First-principles data

Calculations on an ultrathin sheet of W2MoS4Se2 in Cm, #8 (1 layer) with PBE+D3(BJ) yield a cleavage energy Ecl of 0.55 J m-2.

With PBE+rVV10L, we obtain for an ultrathin sheet of MoSeTe in R3m, #160 (5 layers) (remark: doubtful) a workfunction of 5.30 eV.

With PBE+D3(BJ), we obtain for an ultrathin sheet of In2TeSe in R3m, #160 (3 layers) a cleavage energy Ecl of 0.32 J m-2.

With PBE, we obtain for D022 VNi3 in I4/mmm (remark: doubtful: it includes the strain energy of another functional's geometry) an enthalpy of formation of -0.23 eV/atom.

With r²SCAN, we obtain for ScGaO3 in R3c a K0 of 194 GPa.

With LDA, we obtain for HfZr3O4S2Te2 in P1, #1 an enthalpy of formation of -2.51 eV/atom.

With HSE06, we obtain for boron nitride in P-6m2, #187 a calculated lowest direct bandgap of 5.839 eV. Measurements on BN (hexagonal layered, P63/mmc) find a smallest direct gap of 6.36 eV (film, 300 K, photocurrent excitation spectroscopy).

Calculations on PbGe5 in C2/m, #12 with PBE yield a volume per atom of 26.7 Å3/atom.